GGA-PBEsol gives CuGaOS [P3m1] a formation enthalpy of -0.7 eV atom⁻¹.
r²SCAN predicts that GeOSb₂Si [Cc] (remark: doubtful: it includes the strain energy of another functional's geometry) has a formation enthalpy of -0.4 eV atom⁻¹.
GGA-PBEsol predicts that Cd₂S₃SeZn₂ [P3m1] has a formation enthalpy of -0.6 eV atom⁻¹.
PET-OMat-S (machine-learned potential) gives ordered ReSe₀.₂₅Te₁.₇₅ [P3m1] (remark: doubtful: it includes the strain energy of another functional's geometry) a formation enthalpy of 0.1 eV atom⁻¹.
SevenNet-0+D3(BJ) (machine-learned potential) gives Ba₃HfO₉Ti₂ [Pmm2] a formation enthalpy of -3.3 eV atom⁻¹.
rSCAN gives Hf₂N [P4₂/mnm] (remark: doubtful: it includes the strain energy of another functional's geometry) a formation enthalpy of -1.4 eV atom⁻¹.
rSCAN predicts that InGa3Al3Sb7 [Cm] (remark: doubtful: it includes the strain energy of another functional's geometry) has a formation enthalpy of -0.2 eV atom⁻¹.
GGA-PBEsol gives InGaAlP3 [Imm2] a formation enthalpy of -0.4 eV atom⁻¹.
GGA-PBEsol predicts that C40 Si₂V has a formation enthalpy of -0.6 eV atom⁻¹. When it is measured, the formation enthalpy is -112.4 kJ/mol, or -0.3883 eV/atom (powder, high-temperature calorimetry).
GGA-PBE predicts that Mg2ZrO4 [Imma] (remark: doubtful: it includes the strain energy of another functional's geometry) has a formation enthalpy of -3.1 eV atom⁻¹.
PET-MAD-S 1.6 (machine-learned potential) gives S₂SnTa [P6₃/mmc] a formation enthalpy of -1.0 eV atom⁻¹.
GGA-PBEsol gives CSiTaW [C2/m] a formation enthalpy of -0.2 eV atom⁻¹.
AM05 predicts that Ag₃Cu₃In₂ [Pmm2] has a formation enthalpy of 0.0 eV atom⁻¹.
rev-vdW-DF2 predicts that Ge₂Sc₂Te₅ [P-3m1] has a formation enthalpy of -0.7 eV atom⁻¹.
GGA-PBE predicts that Cu₂HfMgO₄ [P-6m2] has a formation enthalpy of -1.7 eV atom⁻¹.
GGA-PBEsol predicts that AsGeO₃ [Fm-3m] has a formation enthalpy of -0.8 eV atom⁻¹.
GGA-PBE gives a sheet of In4AlGaTe6 (remark: doubtful: it includes the strain energy of another functional's geometry) a formation enthalpy of -0.3 eV atom⁻¹.
GGA-PBE predicts that Co₆LaSn₄Y [P6/mmm] has a formation enthalpy of -0.1 eV atom⁻¹.
SCAN gives AlC₂Nb [P3m1] (remark: doubtful: it includes the strain energy of another functional's geometry) a formation enthalpy of 0.0 eV atom⁻¹.
LDA gives GaBAsSb [R3m] a formation enthalpy of 0.2 eV atom⁻¹.
r²SCAN+SOC gives SSbTh [P4/nmm] a formation enthalpy of -1.5 eV atom⁻¹.
PBE+U gives MnNb₆O₂₁Ti₂ [Cm] a formation enthalpy of -3.0 eV atom⁻¹.
PBE+D3(BJ) gives BiSb3S3Te3 [R3m] a formation enthalpy of -0.2 eV atom⁻¹.
GGA-PBEsol predicts that CaCd2ZnO4 [P3m1] has a formation enthalpy of -1.6 eV atom⁻¹.
revPBE gives Pb2ZrHfO6 [P4mm] (remark: doubtful: it includes the strain energy of another functional's geometry) a formation enthalpy of -2.3 eV atom⁻¹.
PBE+D3 gives ordered Si₀.₅Ge₀.₅S₂ [P2₁] (remark: doubtful: it includes the strain energy of another functional's geometry) a formation enthalpy of -0.5 eV atom⁻¹.
GGA-PBE gives CdO₄RuSr [I4mm] (remark: doubtful: it includes the strain energy of another functional's geometry) a formation enthalpy of -1.4 eV atom⁻¹.
PET-OMAD-S (machine-learned potential) predicts that Hf₂N₇W₅ [C2/m] has a formation enthalpy of -0.6 eV atom⁻¹.
r²SCAN predicts that CN₂Zr₃ [C2/m] (C2/m order with 44% unlike pairs) has a formation enthalpy of -1.7 eV atom⁻¹.
WC predicts that LiHNb2O6 [R3] has a formation enthalpy of -2.3 eV atom⁻¹.
GGA-PBEsol gives Co₂LiO₄ [Imma] (remark: not the ground state) a formation enthalpy of -1.2 eV atom⁻¹.
PET-MAD-S 1.6 (machine-learned potential) predicts that InRbTe₂ [I4/mcm] has a formation enthalpy of -0.9 eV atom⁻¹.